Computed values

Q: What does HSE03 give for a neutral vacancy on the S sublattice (V_{S}) in a sheet of ordered InSe0.5S0.5 (cell size N_atoms = 36)?
A: The ionization potential (IP) is 5.95 eV.

Task: estimate the DFT-LDA result for an In-for-Ge substitution (In_{Ge}) (site 2 of 2) in a sheet of GeAsSe (1-in-8 replacement).
Answer: ionization potential (IP) 5.77 eV

Task: estimate the rSCAN result for a two-dimensional crystal of In5AlTe6 (remark: doubtful).
Answer: ionization potential (IP) 5.59 eV

Experimentally, CdSe (wurtzite, P63mc) has an ionisation energy of 6.5 eV.
Task: estimate the GGA-PBEsol result for a (10-10)-oriented surface of wurtzite cadmium(II) selenide in No. 186 (slab thickness = 15.2 Å).
Answer: ionization potential (IP) 5.74 eV

Q: What does GGA-PBEsol give for a (110)-oriented surface of tetragonal YPaO4 in No. 141 (slab thickness = 3.8 Å)?
A: The ionization potential (IP) is 5.39 eV.

Task: estimate the GGA-PBE result for a (001)-oriented surface of monoclinic InGaO3 (slab thickness = 17.7 Å).
Answer: ionization potential (IP) 6.54 eV

Task: estimate the DFT-LDA result for a two-dimensional crystal of monoclinic Bi5SbTe9 in No. 8 (1 layer thick).
Answer: ionization potential (IP) 5.45 eV

Q: What does GGA-PBEsol give for a (110)-oriented surface of orthorhombic CuSi2N3 in No. 36 (slab thickness = 14.2 Å)?
A: The ionization potential (IP) is 4.71 eV.

Q: What does r2SCAN meta-GGA give for the (10-10) surface of w-BN in P63mc (8.8 Å film)?
A: The ionization potential (IP) is 6.57 eV.

Q: What does HSE06@PBE give for the (11-20) surface of α-GeTe in R3m (8.4 Å film)?
A: The ionization potential (IP) is 4.99 eV.

In the lab, GeSe (orthorhombic layered, Pnma) shows an ionisation energy of 5.48 eV (XPS).
Task: estimate the rev-vdW-DF2 result for a two-dimensional crystal of orthorhombic germanium(II) selenide (2L).
Answer: ionization potential (IP) 4.70 eV

Experimentally, SiO2 (amorphous) has an ionisation energy of 9.4 eV.
Task: estimate the r2SCAN meta-GGA result for a (110)-oriented surface of stishovite (silicon(IV) oxide) (slab thickness = 11.9 Å).
Answer: ionization potential (IP) 8.34 eV

Q: What does GGA-PBE give for a (0001)-oriented surface of alpha-gallium sesquioxide (slab thickness = 9.0 Å)?
A: The ionization potential (IP) is 6.97 eV.

Task: estimate the GGA-PBEsol result for a (100)-oriented surface of tetragonal Si5C in No. 119 (H-passivated thin film, t = 5.4 Å).
Answer: ionization potential (IP) 4.10 eV

Task: estimate the HSE06@PBE result for a two-dimensional crystal of monoclinic ordered In0.75Ga0.25Te0.25Se0.75 in No. 8 (2L) (remark: doubtful).
Answer: ionization potential (IP) 5.98 eV

Q: What does GGA-PBE give for a (11-20)-oriented surface of rhombohedral GaAlO3 in No. 148 (slab thickness = 7.4 Å)?
A: The ionization potential (IP) is 7.02 eV.